crystal & symmetry & functional & average volume per atom [A^3/atom] & expt. \\
\hline
In(NO$_{2}$)Cl$_{2}$ & C2/c, no. 15 & rev-vdW-DF2 & 20.7 & - \\
Cs$_{2}$Cd$_{2}$W$_{3}$O$_{12}$ & R3, no. 146 & r2SCAN meta-GGA & 24.9 & - \\
merwinite (Ca$_{3}$MgSi$_{2}$O$_{8}$) & - & r2SCAN meta-GGA & 11.7 & volume = 11.68 Å³/atom (diffraction) \\
LaPt$_{2}$Si & Cmcm, no. 63 & r2SCAN meta-GGA & 20.0 & - \\
TiMo2 & I4/mmm & BEEF-vdW & 15.9 & - \\
KIrSe2 & R-3m & r2SCAN meta-GGA & 22.9 & - \\
ThU$_{3}$B$_{8}$ & P6/mmm, no. 191 & DFT (PBEsol) & 11.3 & - \\
BaTeO$_{3}$ & R3m, no. 160 & r2SCAN meta-GGA & 17.6 & BaTeO3 (P21/m): volume = 18.76 Å³/atom (diffraction) \\
hexagonal GeSb$_{4}$Te$_{7}$ & - & r2SCAN+D4 & 31.9 & - \\
ScRhZnSn & F$\bar{4}$3m, no. 216 & r2SCAN meta-GGA & 17.0 & - \\
CaLa$_{2}$Si$_{2}$Te$_{2}$ & R$\bar{3}$m, no. 166 & r2SCAN meta-GGA & 28.1 & - \\
AgGaAl6 & R-3m & r2SCAN meta-GGA & 16.2 & - \\
CsClF$_{2}$ & P4/mmm, no. 123 & r2SCAN meta-GGA & 25.5 & - \\
demicheleite-(I) (BiSI) & Pnma, no. 62 & r2SCAN+rVV10 & 30.9 & volume = 29.62 Å³/atom (diffraction) \\
LiWO3(OH)·H2O & P1 & r2SCAN+rVV10 & 9.4 & - \\
SiHBr & C2/m, no. 12 & r2SCAN+rVV10 & 21.5 & - \\
TlCuSe & Pnma, no. 62 & HSE06 hybrid DFT & 24.1 & - \\
NaOsAlH$_{6}$ & F$\bar{4}$3m, no. 216 & r2SCAN+rVV10 & 9.0 & - \\
MgReC$_{2}$ & R$\bar{3}$m, no. 166 & r2SCAN meta-GGA & 10.4 & - \\
U$_{3}$Os$_{3}$Sb$_{4}$ & I$\bar{4}$2d, no. 122 & r2SCAN meta-GGA & 22.6 & - \\
Ca$_{2}$ZnH$_{6}$ & Fm$\bar{3}$m, no. 225 & r2SCAN meta-GGA & 10.0 & - \\
KNaCu$_{4}$S$_{4}$ & P2/m, no. 10 & rev-vdW-DF2 & 20.2 & - \\
LiZrRuH$_{6}$ & F$\bar{4}$3m, no. 216 & r2SCAN meta-GGA & 7.9 & - \\
Rb$_{2}$Sr$_{2}$W$_{3}$O$_{12}$ & C2, no. 5 & r2SCAN meta-GGA & 18.8 & - \\